r²SCAN gives MgSc2Ge2 [P4/mbm] a lattice parameter along the a axis of 6.966 Å, a c-axis length of 3.978 Å, a mass per unit volume of 4.463 g/cm³ and an average distance from each atom to its closest neighbor of 2.653 Å.
GGA-PBEsol predicts that hexagonal YAuO<sub>2</sub> [P6<sub>3</sub>/mmc, no. 194] has a lattice parameter along the a axis of 3.533 Å, a c-axis length of 11.96 Å, a mass per unit volume of 8.163 g/cm³, an average distance from each atom to its closest neighbor of 2.071 Å, a shortest Y–neighbor distance in the first coordination shell of 2.265 Å and a maximum first-shell bond length around yttrium of 2.265 Å.
GGA-PBEsol predicts that CrB-type MnB has a lattice parameter along the a axis of 2.913 Å, a length of lattice vector b of 7.531 Å, a c-axis length of 2.936 Å, a mass per unit volume of 6.781 g/cm³, an average distance from each atom to its closest neighbor of 1.970 Å and a shortest Mn–neighbor distance in the first coordination shell of 2.140 Å. Experiment gives it a = 3.01, b = 7.639, c = 2.942 Å (single crystal, single-crystal X-ray diffraction, on the paper's own axes). Experiment gives MnB (Pnma) a density of 6.2 g/cm³ (288 K).
r²SCAN predicts that Ag6SeO6 [R-3] has a lattice parameter along the a axis of 9.758 Å, a c-axis length of 6.480 Å, a mass per unit volume of 7.666 g/cm³, an average distance from each atom to its closest neighbor of 1.994 Å, a shortest O–neighbor distance in the first coordination shell of 1.839 Å and a maximum first-shell bond length around oxygen of 1.839 Å.